Computed values

Task: estimate the rSCAN result for monoclinic Hf₂CoNi₃Si₄ in Cm, monoclinic.
Answer: density of states within about 0.2 eV of the Fermi level 0.644 states/eV per atom

Q: What does r2SCAN give for CrV3P4 in Pm?
A: The density of states within about 0.2 eV of the Fermi level is 0.515 states/eV per atom.

Q: What does optB86b-vdW give for monoclinic HgSnGePAs in Pm, monoclinic?
A: The density of states within about 0.2 eV of the Fermi level is 0.081 states/eV per atom.

Task: estimate the HSE06 result for tetragonal Hf₄Ru₅Zn in P4/mmm, tetragonal (at p = 10 GPa).
Answer: density of states within about 0.2 eV of the Fermi level 0.253 states/eV per atom

Q: What does vdW-DF-cx give for MoPt4 in I4/mmm?
A: The density of states within about 0.2 eV of the Fermi level is 1.013 states/eV per atom.

Q: What does r2SCAN+SOC give for orthorhombic Hf₂NbAl in Cmcm, orthorhombic (-3% axial strain along [001] at fixed cross-section)?
A: The density of states within about 0.2 eV of the Fermi level is 0.758 states/eV per atom.

Task: estimate the HSE06 result for orthorhombic Ca₂Pt₂Hg in Immm, orthorhombic.
Answer: density of states within about 0.2 eV of the Fermi level 0.335 states/eV per atom, shear modulus (Hill average) 29.53 GPa, Young's modulus (Hill average) 78.77 GPa, Poisson's ratio (Hill average) 0.334, longitudinal speed of sound in a polycrystal 3.461 km/s and transverse speed of sound in a polycrystal 1.728 km/s

Task: estimate the LDA result for hexagonal FeO in P6₃mc, hexagonal (with the lattice vectors of CoO).
Answer: density of states within about 0.2 eV of the Fermi level 1.197 states/eV per atom, mean Fermi velocity 1.787 10⁵ m/s, spin polarisation near the Fermi level -36.78 % and largest spin moment on one atom 1.805 μB
When FeO (Fm-3m) is measured, the ordered moment is 4.03 μB (for Fe, for the composition Fe₀.₉₉O, at 8 K, by neutron diffraction, on a powder).

Q: What does PBEsol give for hexagonal Au₅Cu in P6̄2m, hexagonal?
A: The density of states within about 0.2 eV of the Fermi level is 0.311 states/eV per atom.

Q: What does mBEEF give for AlB2-type NbB₂?
A: The density of states within about 0.2 eV of the Fermi level is 0.340 states/eV per atom and the mean Fermi velocity is 8.427 10⁵ m/s.

Q: What does LDA give for hexagonal Co₅Al in P6̄2m, hexagonal?
A: The density of states within about 0.2 eV of the Fermi level is 1.302 states/eV per atom, the spin polarisation near the Fermi level is -59.07 %, the largest spin moment on one atom is 1.326 μB, the magnetocrystalline anisotropy (positive for an easy axis) is -0.001 meV/atom, the magnetocrystalline anisotropy per volume (positive for an easy axis) is -0.020 MJ/m³ and the orbital moment of the most magnetic element is 0.070 μB.

Task: estimate the PBEsol result for rhombohedral Fe₃NiSi₄ in R3, rhombohedral (at p = 7.5 GPa).
Answer: density of states within about 0.2 eV of the Fermi level 0.505 states/eV per atom, spin polarisation near the Fermi level -51.38 %, largest spin moment on one atom 0.631 μB, magnetocrystalline anisotropy (positive for an easy axis) -0.015 meV/atom, magnetocrystalline anisotropy per volume (positive for an easy axis) -0.230 MJ/m³ and orbital moment of the most magnetic element 0.015 μB

Q: What does r2SCAN give for tetragonal Ag₅Li₃ in P4/mmm, tetragonal (at p = 6 GPa)?
A: The density of states within about 0.2 eV of the Fermi level is 0.314 states/eV per atom.

Task: estimate the r2SCAN result for tetragonal YNi₂P₂ in P4/nmm, tetragonal (with the lattice vectors of YIr₂P₂).
Answer: density of states within about 0.2 eV of the Fermi level 0.392 states/eV per atom

Q: What does MN15-L give for Nb4ZnAlC2 in P-6m2?
A: The density of states within about 0.2 eV of the Fermi level is 0.441 states/eV per atom.

Q: What does TPSS give for rhombohedral TaZrCN in R3̄m, rhombohedral?
A: The density of states within about 0.2 eV of the Fermi level is 0.292 states/eV per atom.